First-principles data

When FeCoMnNi (Pmmm) is calculated with PBEsol, the electronic density of states near the Fermi level (within about 0.2 eV) is 1.399 states/eV per atom, the spin polarization near EF is 37.75 % and the largest atomic spin magnetic moment is 1.649 μB.
We ran PBEsol on normal spinel manganese gallate and found that its lowest optical-branch frequency at the BZ center (negative for an imaginary mode) is 128.2 cm^-1.
When ordered WGe0.5Si1.5 (Cmmm) (uniaxial strain ε = -2% along [100]) is calculated with SevenNet-0 (machine-learned potential) (remark: without LO-TO splitting), the top zone-centre optical mode is 346 cm^-1.
We ran r²SCAN+D3(BJ) on AlB3N4 (Imm2) (at 2 GPa) (remark: doubtful) and found that its hole conductivity effective mass (directional harmonic mean) is 1.135 m0.
When ZnMg2O3 (I4/mmm) (-0.8% biaxial strain parallel to (001)) is calculated with PBE0@PBE, the theoretical direct band gap is 5.845 eV.
We ran PBE on ordered In1.5Ga0.5O3 (R3) (sheared by +3.38% between the [0001] and [11-20] axes) and found that its conduction-band effective mass is 0.15 m0.
When MgSiSb2 (Pna21) is calculated with PBE, the ρ is 3.961 g/cc, the mean nearest-neighbour distance is 2.654 Å, the lattice parameter along the a axis is 7.560 Å, the unit-cell parameter b is 9.027 Å, the lattice parameter c is 7.271 Å and the ⟨d⟩ from the Sb site to its 4 NNs is 2.727 Å.
When ordered Hf0.25Ti0.75N (Pm-3m) is calculated with r2SCAN, the ν_VRH is 0.231, the polycrystalline longitudinal elastic wave velocity vl is 8.380 km/s, the vt (polycrystal) is 4.959 km/s and the Debye temperature from elastic constants is 756.1 K.
When MoSTe (R3m) (at 2 GPa) is calculated with PBE (remark: doubtful: the gap is so narrow that the bands may be inverted), the hole conductivity effective mass (directional harmonic mean) is 0.776 m0.
Measurements on FeN (F-43m) at ambient pressure find a volume of 9.99 Å³/atom (diffraction). When zinc-blende iron mononitride (F-43m) (at 3 GPa) is calculated with LDA (remark: doubtful), the V/N is 8.8 Å³/atom.
When Re3V3Pt2 (P-6m2) (on the lattice of Re3Mn3Pt2) is calculated with PBEsol, the mean nearest-neighbour distance is 2.591 Å and the ⟨d⟩ from the V site to its 12 NNs is 2.648 Å.
We ran PBEsol on Cr3VB3C (Amm2) (-0.8% biaxial strain parallel to (001)) and found that its electronic density of states near the Fermi level (within about 0.2 eV) is 0.647 states/eV per atom, its strain energy per atom is 2.356 meV atom⁻¹ and its direction-averaged in-plane stress σip (positive for tension) is -5.311 GPa.